DFT results

r²SCAN run on rhombohedral HgSTeZn (R3m, no. 160) finished: V/N = 27.2 Å3/atom
AM05 run on BaPdAs (P-6m2) finished: V/N = 25.6 Å3/atom
SCAN+rVV10 run on tetragonal Cd2STe (P-4m2, no. 115) finished: V/N = 29.5 Å3/atom
HSE06 run on monoclinic Cd2Hg2Se5Zn (Cm, no. 8), (001) in-plane biaxial strain of -0.75% finished: V/N = 27.7 Å3/atom
rev-vdW-DF2 run on baddeleyite-type FLuO finished: V/N = 13.3 Å3/atom
rev-vdW-DF2 run on Nb3Au (Cmmm) finished: V/N = 17.8 Å3/atom; vs expt.: Nb3Au (Pm-3n): volume 17.66 Å³/atom (diffraction)
r2SCAN+SOC run on orthorhombic Co4NbTa4W2Zr (Amm2, no. 38), (001) in-plane biaxial strain of -0.75% finished: V/N = 15.1 Å3/atom
PBEsol run on monoclinic Ag2CdGeSe2Te2 (C2, no. 5), (100) in-plane biaxial strain of -0.75% finished: V/N = 28.1 Å3/atom
HSE06 run on cubic Mn2PtSn (F-43m, no. 216) (remark: not the ground state) finished: V/N = 17.5 Å3/atom
PET-OMAD-S+D3(BJ) (machine-learned potential) run on B4 OZn, uniaxially strained by -1% along [1-100] finished: V/N = 11.6 Å3/atom; vs expt.: unstrained OZn (P63mc): volume 11.90 Å³/atom (293 K, diffraction)
LDA run on Sb4SeTe5 (C2/m) finished: V/N = 31.4 Å3/atom
PBEsol run on rhombohedral Si3Sn (R3m, no. 160), (0001) in-plane biaxial strain of +1.6% finished: V/N = 23.9 Å3/atom
PBEsol run on InGa2Al2N5 (R3m) finished: V/N = 11.8 Å3/atom
LDA run on TiNbSi3C5 (P3m1) finished: V/N = 11.4 Å3/atom
r²SCAN run on hexagonal InGaO3 (P63/mmc), -0.75% uniaxial strain along [11-20] finished: V/N = 11.5 Å3/atom; vs expt.: unstrained InGaO3 (P63/mmc): volume 11.42 Å³/atom (diffraction)
LDA run on trigonal O6Os2Sr (P-31m, no. 162), (0001) in-plane biaxial strain of +0.5% finished: V/N = 13.3 Å3/atom
MS-PBEl run on RbClF (I4/mmm) finished: V/N = 27.3 Å3/atom
HSE06 run on tetragonal CaGaMgZn2 (I-4m2, no. 119) finished: V/N = 20.9 Å3/atom
r²SCAN run on 4H-SiC (P63mc), +0.8% uniaxial strain along [11-20] finished: V/N = 10.4 Å3/atom; vs expt.: unstrained SiC (R3m): volume 10.35 Å³/atom (diffraction)
PBEsol run on Sn2AsS (R-3m) finished: V/N = 23.3 Å3/atom
HSE06 run on tetragonal O2Pb (I4_1/amd, no. 141) finished: V/N = 15.7 Å3/atom; vs expt.: O2Pb (P42/mnm): volume 13.87 Å³/atom (diffraction)
MACE-MPA-0 (machine-learned potential) run on rhombohedral Pb3Se2Sn2Te3 (R3m, no. 160) finished: V/N = 32.3 Å3/atom
HSE06 run on FeB-type SiTi (Pnma, no. 62), (100) in-plane biaxial strain of +0.8% finished: V/N = 14.7 Å3/atom
PBEsol+D3(BJ) run on tetragonal GeHgP4SnZn (I-4, no. 82) finished: V/N = 21.6 Å3/atom
PBEsol run on orthorhombic GaNbRu3Ti (Amm2, no. 38), uniaxially strained by -1.5% along [001] finished: V/N = 14.2 Å3/atom
HSE06 run on rhombohedral CdIn2O6Zn2 (R3m, no. 160), at 2.5 GPa finished: V/N = 13.2 Å3/atom
HSE06 run on cubic Ir3RuSr8 (Pm-3m, no. 221), uniaxially strained by -1% along [111] finished: V/N = 31.6 Å3/atom
r2SCAN+rVV10 run on tetragonal AuCNiY2 (P4/mmm, no. 123) finished: V/N = 18.1 Å3/atom
PBEsol run on tetragonal AlCaSr (P4/nmm, no. 129) finished: V/N = 34.5 Å3/atom
optB88-vdW run on trigonal GaInSeTe (P3m1, no. 156), (0001) in-plane biaxial strain of -1% finished: V/N = 31.2 Å3/atom
r²SCAN run on monoclinic La3S3SeTe2Tl3 (Cm, no. 8) finished: V/N = 32.9 Å3/atom
r²SCAN run on ScIrCoGa (F-43m) finished: V/N = 14.1 Å3/atom